Calculated properties

Compound; Symmetry; System; measured; Functional; Remark; Result
tetragonal Pb3ZrTi2O9; P4/mmm; -; -; MACE-MPA-0+D3(BJ) (machine-learned potential); without LO-TO splitting; highest optical phonon frequency at Γ 786 1/cm
tetragonal LaPd2P2; I4/mmm; -; -; PET-OMat-S (machine-learned potential); -; atomic volume 17.8 Å³/atom
α-quartz SiO2; -; (0001) in-plane biaxial strain of +3.6%; unstrained SiO2 (P42/mnm): optical gap 8.75 eV (single crystal, 290 K, optical absorption threshold); GW (G0W0 from PBEsol); -; calculated minimum direct energy gap 9.050 eV
Si2GeO6; C222; +2.25% biaxial strain in the (001) plane, other dimensions held; -; HSE06@PBE; -; calculated electronic band gap 6.26 eV
orthorhombic Na2CuO2; Immm; -; -; SevenNet-l3i5 (machine-learned potential); -; atomic volume 13.4 Å³/atom
tetragonal Hf2NbTiO8; P-42m; ε_[001] = -0.8%, uniaxial; -; GGA-PBE; -; ⟨ε_⊥⟩ 0.211 %
triclinic V2O5; P-1; (100) in-plane biaxial strain of +1%; -; PBE+D3(BJ); -; "strain energy per atom 1.871 meV atom⁻¹; avg. in-plane stress (+ = tension) 2.357 GPa"
rhombohedral RuCo3Si4; R3; (0001) in-plane biaxial strain of +1.5%; -; GGA-PBE; -; "density of states N(E) averaged over approximately E_F ± 0.2 eV 0.602 states/eV per atom; DOS spin polarization near E_F -51.89 %; largest local magnetic moment (spin contribution) 0.288 μ_B; strain energy per atom 5.843 meV atom⁻¹; avg. in-plane stress (+ = tension) 5.216 GPa"
rhombohedral ordered Sc0.5Al0.5N; R-3m; -; -; DFT-LDA; -; enthalpy of formation -1.90 eV/atom
orthorhombic AuCuCd2Si2; F222; -; -; GGA-PBEsol; -; enthalpy of formation 0.16 eV/atom
trigonal Sn3S5Se; P3m1; (0001) in-plane biaxial strain of -1.5%; -; r²SCAN+D3(BJ); -; calculated electronic band gap 0.94 eV
cubic perovskite PbGeO3; -; -; -; GGA-PBE; without LO-TO splitting; highest optical phonon frequency at Γ 500 1/cm
MoRu3; P-6m2; +3% uniaxial strain along [11-20]; -; PET-OMat-S (machine-learned potential); -; "strain energy per atom 11.50 meV atom⁻¹; uniaxial stress σ (positive in tension) 8.394 GPa"
4H-SiC; P63mc; (0001) in-plane biaxial strain of -0.8%; unstrained SiC (4H polytype, P63mc): band gap 3.26 eV; HSE06@PBE; -; calculated electronic band gap 3.13 eV
trigonal Eu3Al2Ge4O14; P321; -; -; PBE+U; -; atomic volume 13.2 Å³/atom
hcp Ti; -; -; shear modulus 44.8 GPa (polycrystal, 298 K), Young's modulus 115.7 GPa (293 K), C11 162.4 GPa (single crystal, 300 K), C12 92 GPa (hcp), C13 69 GPa (hcp), C33 189.4 GPa (hcp, single crystal, 73 K); PET-OMat-S (machine-learned potential); -; "polycrystalline shear modulus in the Voigt-Reuss-Hill approximation 58.57 GPa; aggregate Young's modulus Y (VRH) 148.9 GPa; c11 195.2 GPa; c12 46.00 GPa; c13 73.44 GPa; c33 202.9 GPa"
Mn6GaSn; P-6m2; +1.6% uniaxial strain along [0001], other dimensions held; -; GGA-PBEsol; -; "density of states N(E) averaged over approximately E_F ± 0.2 eV 1.367 states/eV per atom; DOS spin polarization near E_F 43.07 %; largest local magnetic moment (spin contribution) 1.551 μ_B; strain energy per atom 2.721 meV atom⁻¹; uniaxial stress σ (positive in tension) 4.977 GPa"
Na2CdSnO4; P-6m2; -; -; MACE-MPA-0 (machine-learned potential); -; atomic volume 15.4 Å³/atom
GaAlAsSb; P3m1; -1% biaxial strain in the (0001) plane; -; PBE+D3(BJ); -; atomic volume 25.3 Å³/atom
trigonal ZrSnTe4; P-3m1; -; -; DFT-LDA; doubtful: it includes the strain energy of another functional's geometry; enthalpy of formation -0.46 eV/atom
Co3NiSi4; R3; at 1.5 GPa; -; DFT-LDA; -; density of states N(E) averaged over approximately E_F ± 0.2 eV 0.380 states/eV per atom
trigonal ordered InP0.5Sb0.5; P3m1; (10-10) in-plane biaxial strain of -2.4%; -; SevenNet-0 (machine-learned potential); -; atomic volume 30.8 Å³/atom
3C-GeC; -; -; -; MACE-MPA-0 (machine-learned potential); -; atomic volume 12.4 Å³/atom
trigonal Co2CuAg; P3m1; -; -; RPBE; doubtful: it includes the strain energy of another functional's geometry; enthalpy of formation 0.21 eV/atom